First-principles data

orthorhombic Ni<sub>4</sub>Co<sub>2</sub>FeMn [Pmm2, no. 25] by rSCAN -> net magnetic moment μ 1.6 Bohr magnetons per atom
monoclinic AlY<sub>3</sub>O<sub>6</sub> [Cm, no. 8], -2.4% biaxial strain in the (001) plane by PBEsol -> unit cell dimension a 12.88 angstrom, b lattice parameter 3.374 angstrom, cell length c 6.167 angstrom, density 4.830 g/cc, ⟨d<sub>NN</sub>⟩ 2.002 angstrom, minimum first-shell distance around Y 2.117 angstrom
In3GaTeSe3 [Pm], -0.75% biaxial strain in the (001) plane by r²SCAN+D3(BJ) -> maximum first-shell bond length around gallium 2.629 angstrom, strain along the (001) plane normal 0.546 %
orthorhombic SnS (tin monosulfide) [Pnma, no. 62], -2% uniaxial strain along [001] by SevenNet-l3i5 (machine-learned potential) -> elastic strain energy 0.495 meV/atom, σ (uniaxial, tension positive) -0.318 GPa
hexagonal Ru<sub>3</sub>LuSi<sub>2</sub> [P6/mmm, no. 191] by PBEsol -> G<sub>H</sub> 87.74 GPa, aggregate Young's modulus Y (VRH) 230.2 GPa, C11 288.1 GPa, C12 132.9 GPa, C13 169.4 GPa, C33 333.9 GPa
tellurium-I by PBEsol -> C44 45.78 GPa, Poisson's ratio from the Hill-averaged bulk and shear moduli 0.235, longitudinal sound velocity v<sub>l</sub> (polycrystalline) 3.206 km/s, aggregate shear-wave velocity V<sub>S</sub> 1.886 km/s, Debye characteristic temperature from elastic data 196.0 K; vs measured: C44 30.9 GPa (at room temperature, on a single crystal), Poisson's ratio 0.33 (hexagonal), longitudinal speed of sound 2610 m/s, transverse speed of sound 1.41 km/s (polycrystal, 98% dense, ultrasonic pulse-echo), Debye temperature 153 K (low temperature limit)
orthorhombic Hf<sub>3</sub>Sr<sub>2</sub>BaO<sub>9</sub> [Cmmm, no. 65] by MACE-MPA-0 (machine-learned potential) (remark: without LO-TO splitting) -> highest phonon wavenumber at q = 0 (without LO–TO splitting) 792 cm⁻¹
Sn<sub>2</sub>SSe<sub>3</sub>, freestanding sheet by PBE -> ionization potential (IP) 6.1 eV
rhombohedral AgCsF<sub>2</sub> [R-3m, no. 166] by LDA (remark: doubtful) -> harmonic mean of the directional hole effective masses 2.578 mₑ
GaSbSeTe2 [Imm2], +0.5% uniaxial strain along [001] by PBEsol -> elastic strain energy 0.084 meV/atom, σ (uniaxial, tension positive) 0.299 GPa
GaAlP2 [P3m1] by PBE -> mean atomic volume 21 A^3/atom
monoclinic CoRuLi<sub>4</sub>O<sub>6</sub> [C2, no. 5] by PBE+U -> unit cell dimension a 5.025 angstrom, b lattice parameter 8.701 angstrom, cell length c 5.075 angstrom, β angle of the conventional unit cell 109.4 °
Cr3P [I-42m], -3% biaxial strain in the (110) plane by PBE -> mean atomic volume 11 A^3/atom
Mo<sub>2</sub>SSe<sub>3</sub>, freestanding sheet, -1.5% biaxial strain in its plane by rSCAN -> harmonic mean of the directional hole effective masses 0.642 mₑ, elastic strain energy 7.262 meV/atom, mean in-plane stress (σ<sub>xx</sub> + σ<sub>yy</sub>)/2 (negative in compression) -2.422 N/m
rhombohedral MoHfLi<sub>2</sub>O<sub>6</sub> [R3, no. 146] by SCAN (remark: doubtful: it includes the strain energy of another functional's geometry) -> enthalpy of formation -2.8 eV/atom
hcp lithium [P6<sub>3</sub>/mmc, no. 194] by LDA -> DOS near E<sub>F</sub> (about ±0.2 eV) 0.498 states/eV per atom, mean Fermi speed 7.709 10⁵ m/s
tetragonal Mg<sub>3</sub>F<sub>2</sub>Br<sub>4</sub> [I4/mmm, no. 139], -1.2% biaxial strain in the (001) plane by RPBE -> harmonic mean of the directional hole effective masses 1.582 mₑ, elastic strain energy 1.472 meV/atom, average in-plane stress (σ<sub>xx</sub> + σ<sub>yy</sub>)/2 (tensile > 0) -0.639 GPa
hexagonal CuAl [P-6m2, no. 187], +2.4% biaxial strain in the (0001) plane by LDA -> DOS near E<sub>F</sub> (about ±0.2 eV) 0.262 states/eV per atom, elastic strain energy 8.861 meV/atom, average in-plane stress (σ<sub>xx</sub> + σ<sub>yy</sub>)/2 (tensile > 0) 4.332 GPa
tetragonal Rh<sub>3</sub>Pt<sub>5</sub> [I4/mmm, no. 139], -0.5% biaxial strain in the (001) plane by PET-OMat-S (machine-learned potential) -> elastic strain energy 0.533 meV/atom, average in-plane stress (σ<sub>xx</sub> + σ<sub>yy</sub>)/2 (tensile > 0) -1.205 GPa
MoSi7C8 [R3m] by r2SCAN -> mean atomic volume 11 A^3/atom
tetragonal Ti<sub>2</sub>HfSr<sub>3</sub>O<sub>9</sub> [P4/mmm, no. 123], +4.5% shear strain between [100] and [001] by PBE (remark: doubtful: the cell may not be fully relaxed) -> ⟨d<sub>NN</sub>⟩ 2.128 angstrom
rhombohedral PdNa<sub>2</sub>O<sub>6</sub> [R-3, no. 148] by PBE -> unit cell dimension a 6.165 angstrom, cell length c 9.814 angstrom, density 3.831 g/cc, ⟨d<sub>NN</sub>⟩ 1.707 angstrom
Sr2ZrPbO6 [Fm-3m] by r2SCAN -> electron band mass 0.38 mₑ
Mg2GeSiN4 [Pc], -2% uniaxial strain along [100] by LDA -> unit cell dimension a 4.947 angstrom, b lattice parameter 6.545 angstrom, cell length c 5.359 angstrom, density 3.931 g/cc, ⟨d<sub>NN</sub>⟩ 1.842 angstrom, minimum first-shell distance around Si 1.733 angstrom